Calculations on full-Heusler LiPd2Ge with rVV10 yield a volume of 14 Å³/atom.

As measured, CsB3O5 (P212121) has a = 6.213, b = 8.521, c = 9.17 Å (diffraction, on the paper's own axes). Calculations on CsB3O5 (P212121, no. 19) with r2SCAN yield a lattice constant a of 6.047 Å, a lattice constant b of 8.480 Å and a lattice constant c of 9.599 Å.

Calculations on MgGa2S4 (C2/c) (on the r2SCAN structure) with G0W0 from r2SCAN yield a calculated band gap of 3.8 eV.

With optB86b-vdW, we obtain for V5Si3 (I4/mcm, no. 140) a spin moment of V of 0.00 μB.

Experiment gives Mn3Si (Fm-3m) a formation enthalpy of -103 kJ/mol, or -0.268 eV/atom (298 K). With HSEsol, we obtain for Mn3Si (Fm-3m) a formation energy of -0.1 eV/atom.

With r2SCAN+rVV10, we obtain for RbCuZrS3 (Cmcm, no. 63) a formation energy of -1.5 eV/atom.

Experiment gives ZnS (F-43m) a bulk modulus of 77.1 GPa (sphalerite, 298 K, adiabatic, from single-crystal constants). With BLYP, we obtain for zinc-blende ZnS a bulk modulus of 60 GPa.

When Cs2Ba3(P2O7)2 (P212121) is measured, the volume is 17.60 Å³/atom (296 K, diffraction). With AM05, we obtain for Cs2Ba3(P2O7)2 (P212121, no. 19) a volume of 18 Å³/atom.

As measured, CaTe (Fm-3m) has a = 6.345 Å (rocksalt). Calculations on rock-salt CaTe (Fm-3m) with B3LYP yield a lattice constant a of 6.464 Å.

With revPBE, we obtain for EuZn2P2 (P-3m1, no. 164) a formation energy of -0.7 eV/atom.

With B3LYP, we obtain for Ba3Tb2P4S16 (Pbcn, no. 60) (remark: 4f levels left out) a calculated band gap of 3.8 eV.

With B3LYP, we obtain for AuCl3 (P21/c, no. 14) (remark: it relaxed far from the starting structure) a calculated band gap of 3.1 eV.